DFT results

- MgGaAlSe<sub>4</sub> (I-4): a hybrid's calculation of manganese's light (HSE06 ΔSCF on r²SCAN+U's structure, scaled to measurement) Mn²⁺ emission energy 2.136 eV